Calculated properties

Q: What does rev-vdW-DF2 give for PtS2 (P-3m1, trigonal) (on the lattice of NiS2)?
A: The B0 is 132 GPa.

Task: estimate the AM05 result for AgLiMnAsTe4 (I-4, tetragonal).
Answer: magnetic moment per atom 0.5 Bohr magnetons per atom

Task: estimate the GGA-PBEsol result for EuCuAs (I41md, tetragonal).
Answer: density of states N(E) averaged over approximately EF ± 0.2 eV 1.745 states/eV per atom, degree of spin polarisation around EF 98.02 % and maximum site-projected spin moment 6.528 μB
In the lab, EuCuAs (P63/mmc) shows an ordered moment of 6.95 μB (for Eu, at 1.5 K, by neutron diffraction, on a powder).

Q: What does GGA-PBEsol give for Li2Ga2SiS6 (Cc, monoclinic)?
A: The lowest zone-center optical phonon frequency (negative if imaginary) is 51.88 cm⁻¹, the average high-frequency dielectric constant is 5.220 and the directionally averaged long-wavelength refractive index is 2.285.

Q: What does r2SCAN+D3(BJ) give for HgBr2 (Cmc21, orthorhombic) (at 4.5 GPa)?
A: The a-axis length is 3.924 Å, the c-axis lattice parameter is 11.70 Å, the mass density is 7.671 g/cm³, the ⟨dNN⟩ is 2.777 Å, the shortest Br–neighbor distance in the first coordination shell is 2.776 Å and the longest Br–X distance (X = first-shell neighbor) is 2.779 Å.
Measurements on HgBr2 (Cmc21) find a = 4.628, b = 6.802, c = 12.476 Å (on the paper's own axes). Measurements on HgBr2 (orthorhombic, Cmc21) at ambient pressure find a density of 5.92 g/cm³.

Q: What does HSE give for Na2PdSe2 (Cmc21, orthorhombic)?
A: The computed bandgap energy is 1.6 eV.

Q: What does r²SCAN give for BaSrRhPb (R3m, rhombohedral) (remark: doubtful)?
A: The Fermi velocity averaged over the Fermi surface is 3.166 10⁵ m/s.

Task: estimate the MACE-MPA-0 (machine-learned potential) result for V2CrSi6 (C222, orthorhombic).
Answer: enthalpy of formation -0.5 eV/atom